| compound | space group | method | remark | result | observed |
|---|---|---|---|---|---|
| CaAlTaO5 | C2/c | HSE06 | - | calculated least direct gap 5.69 eV; calculated band gap with spin-orbit coupling 5.57 eV; density 5.38 g/cm³; energy above competing phases -7 meV/atom | - |
| Cu2ZnSiTe2Se2 | C2, #5 | HSE06 | - | calculated least direct gap 1.47 eV; calculated band gap with spin-orbit coupling 1.33 eV | - |
| CdZnAsBr | Pmma, #51 | HSE06 | - | calculated least direct gap 1.99 eV; calculated band gap with spin-orbit coupling 1.96 eV | - |
| Ca2DyRuO6 | C2/m, #12 | HSE06 | 4f levels left out | calculated least direct gap 2.58 eV | - |
| BaMg2Sb2 | P-3m1, #164 | HSE06 | - | calculated least direct gap 2.15 eV; calculated band gap with spin-orbit coupling 1.13 eV | - |
| BaSn2P2 | R-3m | HSE06 | - | calculated least direct gap 0.92 eV; calculated band gap with spin-orbit coupling 0.67 eV | - |
| ordered Na2Se0.5S0.5 | P4/mmm, #123 | HSE06+D3 | - | calculated least direct gap 3.43 eV; calculated band gap with spin-orbit coupling 3.33 eV; density 2.47 g/cm³; energy above competing phases 4 meV/atom | - |
| CuAl3P2Se2 | P-4m2, #115 | HSE06 | - | calculated least direct gap 1.90 eV | - |
| inverse spinel Zn2SnO4 | Imma, #74 | HSE06 | - | calculated least direct gap 2.84 eV | - |
| cubic Hf3N4 | - | r²SCANh | - | calculated least direct gap 1.96 eV; calculated band gap with spin-orbit coupling 1.85 eV; density 13.06 g/cm³; energy above competing phases 87 meV/atom | band gap 2.05 eV (soft X-ray absorption and emission spectroscopy), band gap 1.8 eV (cubic (c-Hf3N4)), density 13.06 g/cm³ (cubic (c-Hf3N4)) |
| Ga2SbP | I-42d | HSE06 | - | calculated least direct gap 1.58 eV; calculated band gap with spin-orbit coupling 1.46 eV; density 5.01 g/cm³; energy above competing phases 39 meV/atom | - |
| LiMgSb | P63mc | HSE06 | - | calculated least direct gap 2.06 eV; calculated band gap with spin-orbit coupling 1.44 eV | - |